First-principles data

Within rev-vdW-DF2, Ge2Sc2Te5 (P-3m1) (+1.5% uniaxial strain along [0001]) is found to have a volume of 28.8 Å³ per atom.
Within MACE-MPA-0 (machine-learned potential), PbSnCl4 (R-3m) (-1.2% biaxial strain in the (11-20) plane) is found to have a volume of 28.5 Å³ per atom.
Within r²SCAN, FeAl (Pm-3m) is found to have a volume of 11.6 Å³ per atom. In the lab, it shows a volume of 12.32 Å³/atom (diffraction).
Within PET-OMat-S (machine-learned potential), Ti4Ni3P8 (P-4m2) is found to have a volume of 13.6 Å³ per atom.
Within PBE+D3(BJ), CdI2-type PtSe2 (ε_biax = -1.2% in the (0001) plane) is found to have a volume of 19.6 Å³ per atom. Experimentally, unstrained PtSe2 (P-3m1) has a volume of 20.18 Å³/atom (diffraction).
Within GFN1-xTB (tight binding), SnGe7 (P3m1) (ε_biax = +1.5% in the (0001) plane) is found to have a volume of 25.7 Å³ per atom.
RuIrNiSi6 (I4mm) was studied in SevenNet-0 (machine-learned potential), where its volume equals 14.5 Å³ per atom.
Al3AsSb2 (P3m1) was studied in GGA-PBE, where its volume equals 27.8 Å³ per atom.
MgPbSSe (R3m) was studied in GGA-PBE, where its volume equals 23.9 Å³ per atom.
BaIn4Si3 (P4/mmm) was studied in PET-MAD-S 1.6 (machine-learned potential) (remark: doubtful: it relaxed to a cell whose proportions differ from the given one's by over 8%), where its volume equals 25.6 Å³ per atom.
SrMg2Sb2 (P-3m1) was studied in PET-MAD-S 1.6 (machine-learned potential), where its volume equals 30.3 Å³ per atom. Experimentally, it has a volume of 29.96 Å³/atom (diffraction).
Within r²SCAN, RhPtNi3Al10 (Pm) is found to have a volume of 15.8 Å³ per atom.
Within GGA-PBEsol, rutile (TiO2) is found to have a volume of 10.3 Å³ per atom. In experiments on TiO2 (P42/mnm), the volume is 10.38 Å³/atom (diffraction).
GaAlN2 (Pmc2_1) (uniaxially strained by -2% along [010]) was studied in CHGNet 0.3.0 (machine-learned potential), where its volume equals 11.1 Å³ per atom.
Within LDA, AgGaOTe (R3m) (under 8 GPa) is found to have a volume of 15.9 Å³ per atom.
As2S3 (R-3m) was studied in PBE+D3(BJ), where its volume equals 19.8 Å³ per atom. In the lab, As2S3 (P21/c) shows a volume of 23.14 Å³/atom (diffraction).